DFT results

- γ-copper monoiodide: optB86b-vdW stiffness matrix element C33 54.4 GPa, stiffness matrix element C44 20.6 GPa, stiffness matrix element C66 20.6 GPa [experiment: C44 = 18.2 GPa (sphalerite)]
- rhodium triarsenide [Im-3]: r²SCAN0 stiffness matrix element C33 284 GPa, stiffness matrix element C44 92.4 GPa, stiffness matrix element C66 92.4 GPa
- hcp elemental erbium: PBE stiffness matrix element C33 88.8 GPa, stiffness matrix element C44 28.8 GPa, stiffness matrix element C66 29.3 GPa [experiment: C33 = 84.45 GPa (hcp, 300 K), C44 = 27.4 GPa (295 K, measured values compiled by Hearmon)]
- Ca2N [R-3m]: HSEsol stiffness matrix element C33 58.9 GPa, stiffness matrix element C44 3.2 GPa, stiffness matrix element C66 40.8 GPa
- cubic trihafnium tetranitride: revTPSS stiffness matrix element C33 473 GPa, stiffness matrix element C44 152 GPa, stiffness matrix element C66 152 GPa
- fcc gold: revPBE+D3 stiffness matrix element C33 193 GPa, stiffness matrix element C44 43.2 GPa, stiffness matrix element C66 43.2 GPa [experiment: C44 = 41.5 GPa (single crystal)]
- lithium strontium hexafluoroaluminate [P-31c]: B3LYP stiffness matrix element C33 102 GPa, stiffness matrix element C44 42.5 GPa, stiffness matrix element C66 32.0 GPa
- Co3Al2Si3O12 [Ia-3d]: HSE06 stiffness matrix element C33 306 GPa, stiffness matrix element C44 87.8 GPa, stiffness matrix element C66 87.8 GPa
- NaCl-type strontium monotelluride: RPBE stiffness matrix element C33 64.6 GPa, stiffness matrix element C44 14.6 GPa, stiffness matrix element C66 14.6 GPa
- L12 NbRh3: LDA stiffness matrix element C33 474 GPa, stiffness matrix element C44 211 GPa, stiffness matrix element C66 211 GPa
- Cr2GaC [P63/mmc]: optB88-vdW stiffness matrix element C33 304 GPa, stiffness matrix element C44 121 GPa, stiffness matrix element C66 111 GPa